DFT results

MoNi<sub>2</sub>Al<sub>3</sub> (space group P4/mmm) | GGA-PBEsol | elastic constant C33 215.8 GPa | elastic constant C44 121.6 GPa | Drude plasma energy (mean over directions) 4.553 eV | Drude plasma energy (in the basal plane) 4.528 eV | Drude plasma energy (along c) 4.602 eV | resistivity times mean free path, ρλ (mean over directions) 13.11 10⁻¹⁶ Ω m²
CsInC<sub>2</sub>S<sub>6</sub> (space group R-3) | LDA | hole mass (harmonic mean over directions) 1.399 m_e
W<sub>3</sub>GeSi<sub>2</sub> (space group P4/mmm) | GGA-PBEsol | bulk modulus 237 GPa
Al3AsSb2 (space group P3m1), -2.4% biaxial strain in the (0001) plane | PET-MAD-S 1.6 (machine-learned potential) | energy relative to the unstrained cell 12.12 meV/atom | mean in-plane stress, positive in tension -3.057 GPa
Ti2PtPdGa2 (space group P-6m2), at 4 GPa | PET-MAD-S 1.6 (machine-learned potential) | volume 14.7 Å³ per atom
MgScCuSn (space group F-43m) | BLYP (remark: doubtful) | density of states within about 0.2 eV of the Fermi level 0.379 states/eV per atom | mean Fermi velocity 4.356 10⁵ m/s
ZnCdAl<sub>3</sub>GaO<sub>8</sub> (space group P-1) | MACE-MPA-0 (machine-learned potential) | transverse speed of sound in a polycrystal 3.965 km/s | elastic Debye temperature 600.6 K
Y<sub>2</sub>Ni<sub>2</sub>Ga (space group Immm), biaxial ε<sub>∥</sub> = -1.5%, (001) plane | HSE | density of states within about 0.2 eV of the Fermi level 0.443 states/eV per atom | energy relative to the unstrained cell 4.780 meV/atom | mean in-plane stress, positive in tension -2.756 GPa
InGa<sub>3</sub>Al<sub>2</sub>P<sub>6</sub> (space group C222) | PET-OMAD-S+D3(BJ) (machine-learned potential) | bulk modulus 83 GPa
Ca<sub>6</sub>S<sub>5</sub>Se (space group C2/m), under 8 GPa | GGA-PBEsol | lowest optical phonon at the zone centre (negative if imaginary) 133.8 cm⁻¹ | mean electronic relative permittivity 5.688 | long-wavelength refractive index (mean over directions) 2.385
Sc<sub>6</sub>GaN<sub>7</sub> (space group I4/mmm) | PET-OMAD-S (machine-learned potential) | lowest optical phonon at the zone centre (negative if imaginary) 35.57 cm⁻¹
AgAlCl3Br (space group P1) | SevenNet-0+D3(BJ) (machine-learned potential) | formation energy -1.26 eV per atom
CuRh2Pt (space group I4/mmm), on the lattice of IrRh2Pt | OFR2 | density of states within about 0.2 eV of the Fermi level 1.163 states/eV per atom | mean Fermi velocity 2.580 10⁵ m/s
ordered Sr<sub>0.5</sub>Ca<sub>0.5</sub>O (space group R-3m), biaxial ε<sub>∥</sub> = -4.5%, (11-20) plane | GGA-PBEsol | lowest optical phonon at the zone centre (negative if imaginary) 146.5 cm⁻¹ | mean lattice thermal conductivity at 300 K 10.64 W/(m K) | lattice thermal conductivity across the c axis at 300 K 10.62 W/(m K) | lattice thermal conductivity along the c axis at 300 K 10.68 W/(m K) | mean lattice thermal conductivity at 300 K with a single isotope of each element 10.72 W/(m K)
calcium peroxide (CaO<sub>2</sub>) (space group Immm), (100) biaxial strain, ε<sub>∥</sub> = -2.25%, ε<sub>⊥</sub> = 0 | TASK | computed band gap 3.21 eV
chalcostibite CuSbS2 (space group Pnma), +1.2% uniaxial strain along [100] | HSE (remark: without LO-TO splitting) | highest zone-center phonon 347 cm⁻¹; vs lab value: CuSbS2 (orthorhombic chalcostibite, Pnma): highest zone-centre phonon 332 cm⁻¹ (film, Raman spectroscopy)
CsNa<sub>2</sub>H<sub>2</sub>F (space group Immm) | LDA | volume 17.1 Å³ per atom
K2SeO3 (space group P-3m1) | GGA-PBEsol | volume 19.1 Å³ per atom
TaW3Mo4 (space group Pmmm), +0.75% biaxial strain in the (100) plane | HISS (remark: doubtful) | energy relative to the unstrained cell 3.544 meV/atom
Ta<sub>5</sub>Mo (space group P-3m1) | HSE | elastic constant C33 299.7 GPa | elastic constant C44 82.74 GPa | Poisson's ratio (Hill average) 0.350 | longitudinal speed of sound in a polycrystal 4.430 km/s | transverse speed of sound in a polycrystal 2.130 km/s | elastic Debye temperature 274.0 K
Fr<sub>2</sub>TlGaCl<sub>6</sub> (space group Fm-3m) | PBE0-1/3 | lowest optical phonon at the zone centre (negative if imaginary) 24.05 cm⁻¹
Ge<sub>3</sub>S<sub>2</sub>Se<sub>2</sub>Te<sub>2</sub> (space group P3m1), in the Hf<sub>3</sub>S<sub>2</sub>Se<sub>2</sub>Te<sub>2</sub> lattice | vdW-DF3-opt1 | density of states within about 0.2 eV of the Fermi level 0.540 states/eV per atom
CsSnF<sub>2</sub>Br (space group Cm) | GGA-PBEsol | lattice constant a 7.023 Å | lattice constant b 7.132 Å | lattice constant c 6.021 Å | density 4.130 g/cm³ | mean distance to the nearest neighbour 2.410 Å | β of the conventional cell 99.88 °
Y<sub>3</sub>Ag<sub>2</sub>Ga (space group P4/mmm) | HSE12s | density of states within about 0.2 eV of the Fermi level 0.498 states/eV per atom | shear modulus (Hill average) 35.29 GPa | Young's modulus (Hill average) 89.85 GPa | elastic constant C11 101.0 GPa | elastic constant C12 46.69 GPa | elastic constant C13 48.31 GPa